DFT results

WSSe in R3m, ultrathin sheet, 2 ML / PBE+D3(BJ) / calculated band gap: 1.06 eV; vs observed: WSSe (R3m): optical gap = 1.77 eV (film, 1 layer, 295 K, micro-photoluminescence peak)
InAlO3 in P63/mmc, (10-10) slab, 8.5 Å thin film / r2SCAN+rVV10 / calculated band gap: 1.97 eV
zincblende AlAs in F-43m, (110) slab, 8.0 Å thin film / HSE06 / calculated band gap: 1.90 eV; vs observed: bulk AlAs (F-43m): band gap = 2.17 eV (300 K)
ordered Hg0.5Zn0.5S in P3m1, (11-20) slab, 6.0 Å thin film / HSE06@PBE / calculated band gap: 2.70 eV
ordered GaP0.75As0.25 in Amm2 / GW (G0W0@PBEsol) / calculated band gap: 1.86 eV; vs observed: GaP0.75As0.25 (alloy, F-43m): band gap = 2.12 eV (300 K, indirect, single-crystal epitaxial film, optical measurement)
InAlZnO4 in R3m, (11-20) surface, 4.9 Å film / HSEsol / calculated band gap: 2.63 eV
alpha-AgF2 in Pbca, ultrathin sheet, 1-layer / vdW-DF / calculated band gap: 0.00 eV; vs observed: bulk AgF2 (alpha-AgF2, Pbca): band gap = 2.2 eV (ceramic, spectroscopic ellipsometry)
VCr2O6 in P42/mnm, (001) slab, 12.8 Å thin film / RPBE / calculated band gap: 0.00 eV
Al3Sc4N7 in C2/m / PBEsol / calculated band gap: 0.57 eV
Ba3P4 in Fdd2 / PBE+D4 / calculated band gap: 0.54 eV
W2HfTiO8 in Cmm2 / LDA / calculated band gap: 0.00 eV
ordered Hf0.5Ti0.5N in P4/mmm, (110) slab, 6.6 Å thin film / PBE / calculated band gap: 0.00 eV
ScIn2Al3N6 in P3m1 / RPBE / calculated band gap: 0.91 eV
PbSnTe2 in P4/mmm, (110) slab, 9.5 Å thin film / HSE06 / calculated band gap: 0.72 eV
AlIn3AsSb3 in R3m / PBEsol (remark: doubtful: the gap is so narrow that the bands may be crossed or inverted) / calculated band gap: 0.09 eV
ordered In0.75Ga0.25Se in Pm, ultrathin sheet, 1-layer / HSE03 / calculated band gap: 2.22 eV
Pb2NiWO6 in Fm-3m / SCAN / calculated band gap: 2.30 eV
Ni3Fe in Pmmn, (100) surface, 4.1 Å film / PBE / calculated band gap: 0.00 eV
Ga2Se3 in P6122, (0001) surface, 9.6 Å film / HSE06@PBE / calculated band gap: 2.10 eV; vs observed: bulk Ga2Se3 (β, Cc): band gap = 1.96 eV (300 K, indirect, electroabsorption)
NaBiSSe in Pmn21 / PBE / calculated band gap: 0.92 eV
Sn4Ge3 in C2/m / LDA (VWN) / calculated band gap: 0.00 eV
wurtzite CdTe in P63mc, (10-10) slab, 16.2 Å thin film / HSE06@PBE / calculated band gap: 1.70 eV; vs observed: CdTe (P63mc): band gap = 1.47 eV (film, UV-Vis absorption)
SnSi2 in I-4m2 / PBE / calculated band gap: 0.27 eV
BiSbTe3 in R3m, ultrathin sheet, 1-layer / PBE0@PBE / calculated band gap: 1.78 eV
MgSiO3 in C2/m, (100) slab, 6.3 Å thin film / PBEsol / calculated band gap: 4.73 eV; vs observed: bulk MgSiO3 (enstatite, Pbca): band gap = 8.8 eV (300 K, normal-incidence specular reflectance)
hexagonal ZnS, (10-10) slab, 16.4 Å thin film / GLLB-SC / calculated band gap: 3.94 eV; vs observed: bulk ZnS (2H, P63mc): band gap = 3.91 eV (2 K, gap at Gamma)
ZnGa2S4 in I-42m, (101) slab, 18.6 Å thin film / HSE06+D4 / calculated band gap: 3.03 eV
MnFePBr in Pmm2 / LDA / calculated band gap: 0.00 eV
Na3LiAgCl3Br2 in Imm2, (100) slab, 6.0 Å thin film / HSE06 / calculated band gap: 2.95 eV
SbBiSeTe2 in R3m, ultrathin sheet, 2 ML / HSE06@PBE / calculated band gap: 0.66 eV
6R-TaSe2 / PBE / calculated band gap: 0.00 eV; vs observed: TaSe2 (P63/mmc): band gap = 0 eV (a metal, no gap)
monoclinic CoSb2 in P21/c / r2SCAN / calculated band gap: 0.00 eV; vs observed: band gap = 0.17 eV (thermal gap)